PBEsol gives GeSi2N4 (P21/m) (+2% uniaxial strain along [010]) a mean atomic volume of 11 A^3/atom.
CHGNet 0.3.0 (machine-learned potential) gives ordered ZnSe$_{0.5}$Te$_{0.5}$ (R3m) (-2% [0001] uniaxial strain) a mean atomic volume of 26 A^3/atom.
LDA gives Cd2Ga2O5 (P-3m1) (at 6 GPa) a mean atomic volume of 11 A^3/atom.
PBE+D3(BJ) gives S (Pmma) a mean atomic volume of 18 A^3/atom. In experiments on S (Fddd), the volume is 25.76 Å³/atom (298 K, diffraction).
PBE predicts that L10 MnGa (P4/mmm) (at a pressure of 3 GPa) has a mean atomic volume of 13 A^3/atom.
MACE-MPA-0 (machine-learned potential) predicts that half-Heusler VFeSb has a mean atomic volume of 16 A^3/atom.
PET-OMat-S (machine-learned potential) gives NaAlSi (P4/nmm) (+1.5% biaxial strain in the (001) plane) a mean atomic volume of 21 A^3/atom. When unstrained NaAlSi (P4/nmm) is measured, the volume is 21.03 Å³/atom (diffraction).
PET-OMat-S+D3(BJ) (machine-learned potential) predicts that cubic CaHfO$_3$ (at a pressure of 6 GPa) has a mean atomic volume of 13 A^3/atom.
PBEsol predicts that AuGa (Pnma) has a mean atomic volume of 17 A^3/atom. When it is measured, the volume is 17.14 Å³/atom (diffraction).
PBEsol predicts that WMoSi4 (C2/m) has a mean atomic volume of 13 A^3/atom.
LDA predicts that L12 PdAu$_3$ has a mean atomic volume of 16 A^3/atom.
PET-MAD-S 1.6 (machine-learned potential) gives rutile MgF$_2$ (P4$_2$/mnm) (starting from orthorhombic Pnnm) a mean atomic volume of 11 A^3/atom. Measurements on it find a volume of 10.73 Å³/atom (diffraction).
LDA predicts that MgAl$_2$S$_2$Se$_2$ (R-3m) (under biaxial strain of -1.6% in the (0001) plane) has a mean atomic volume of 21 A^3/atom.
PBE+U predicts that TmGdFe8B2 (P6/mmm) has a mean atomic volume of 13 A^3/atom.
PBE gives WMoN2 (P-3m1) (+0.8% biaxial strain in the (10-10) plane) a mean atomic volume of 10 A^3/atom.
PET-OMat-S (machine-learned potential) gives NbSi$_2$C$_3$ (P3m1) (under biaxial strain of -1.2% in the (11-20) plane) a mean atomic volume of 12 A^3/atom.
PET-OMat-S (machine-learned potential) predicts that CuSnF6 (R-3) (+1% uniaxial strain along [0001]) has a mean atomic volume of 14 A^3/atom. Experimentally, unstrained CuSnF6 (R-3) has a volume of 13.12 Å³/atom (diffraction).
PBE gives Ta5WC6 (Cmmm) (-0.5% uniaxial strain along [001]) a mean atomic volume of 11 A^3/atom.
rSCAN predicts that MgSc2C2 (P-3m1) has a mean atomic volume of 13 A^3/atom.
PBE predicts that Mn$_3$Co$_2$Ni (P4/mmm) (under biaxial strain of +0.8% in the (001) plane) has a mean atomic volume of 12 A^3/atom.
PET-OMat-S (machine-learned potential) gives cubic ZrH$_2$ a mean atomic volume of 9 A^3/atom. Measurements on ZrH2 (I4/mmm) find a volume of 9.09 Å³/atom (diffraction).
EAM (force field) predicts that Ag (Fm-3m) has a mean atomic volume of 17 A^3/atom. Experiment gives it a volume of 17.05 Å³/atom (293 K, diffraction).
PBEsol predicts that PbAl2HfO6 (P4/mmm) has a mean atomic volume of 10 A^3/atom.
SevenNet-l3i5 (machine-learned potential) predicts that TaNbAsP (Cm) (under biaxial strain of -2.25% in the (010) plane) has a mean atomic volume of 17 A^3/atom.